compound & space group & system & functional & remark & result & experimental value \\
\hline
Co₅Pt₆Cu & - & (010)-oriented film, about 11 Å thick ({110} on the underlying tetragonal axes), with Ir for the outermost Co & PBEsol & - & WF 5.7 eV & - \\
ordered Sn₀.₃₁₂₅Ge₀.₆₈₇₅ & #8 & indium incorporated on the tin sublattice (InSn) (site 1 of 5), 1 in 15 & PBEsol & - & mean density of states in a window of roughly ±0.4 eV centred on E_F 0.108 states/eV per atom & - \\
Y₂₁Se₁₂Cl₂ & #147 & far pair & HSE06 & - & mean density of states in a window of roughly ±0.4 eV centred on E_F 0.563 states/eV per atom & - \\
Fr₂ScAgCl₆ & #225 & - & PBEsol & doubtful & electron band mass 5.96 mₑ & - \\
BaSrBiCl & #8 & - & PBEsol & - & harmonic average of the effective mass of holes over crystal directions 0.363 mₑ; arithmetic mean of the Voigt and Reuss shear moduli 9.66 GPa; Hill-averaged Young's modulus 25.24 GPa; elastic stiffness coefficient c11 40.94 GPa; elastic stiffness coefficient c12 21.92 GPa; elastic stiffness coefficient c13 17.00 GPa & - \\
Pb2O3 & P21/c & (001) surface, 7.2 Å film & HISS & - & IP 6.5 eV & - \\
Mg₄BiSbP₂O₁₂ & #38 & - & r2SCAN & - & enthalpy of mixing ΔH_mix from the Cmcm end members Mg₂BiPO₆ and Mg₂SbPO₆ -2.077 meV atom⁻¹ & - \\
V4AlSe8 & F-43m & (001) surface, 10.1 Å film & HSE06 & - & magnetic moment 0.5 μ_B/atom & - \\
RbCrSe₂(112̄0) & #160 & 3.8 Å film & r2SCAN & - & surface energy per unit area 0.3 J m⁻² & - \\
AgTlI2 & I4/mcm & neutral I interstitial, 32-atom cell, from the pure elements & r2SCAN & - & defect formation energy 1.3 eV & - \\
Ta₂Co₃Si(101̄0) & #194 & 12.5 Å film & HISS & - & mean density of states in a window of roughly ±0.2 eV centred on E_F 0.514 states/eV per atom & - \\
BaSrMgAs₂(100) & #36 & 9.0 Å film & PBEsol & - & surface energy per unit area 0.9 J m⁻² & - \\
CaMg₃O₁₂ & #5 & - & HSE06+BSE & - & binding energy of the lowest Q = 0 exciton 2.809 eV & - \\
T′-phase La₂CuO₄ & - & silicon incorporated on the oxygen sublattice (SiO) (6-fold site), 1 in 20 & r2SCAN & doubtful: the cell's symmetry or starting geometry may have kept it from a lower structure & substitution energy E_sub 3.7 eV & - \\
CdZn3Se4 & Cm & Al substituting for Zn (site 1 of 3), 1 in 12 & r2SCAN & - & calculated widest gap in the density of states around E_F 1.476 eV; calculated energy gap between occupied and unoccupied states 0.000 eV & CdZn3Se4 (alloy, F-43m): band gap = 2.46 eV (film, 15 K, photoluminescence) \\
ordered Mg₀.₂Zn₀.₈O & #160 & - & LDA & - & calculated widest gap in the density of states around E_F 0.941 eV; calculated energy gap between occupied and unoccupied states 0.941 eV & Mg0.2Zn0.8O (alloy, wurtzite, P63mc): optical gap = 3.75 eV (film, 300 K, nominal composition, Mg fraction 0.1725 by EDX, Tauc plot of absorption) \\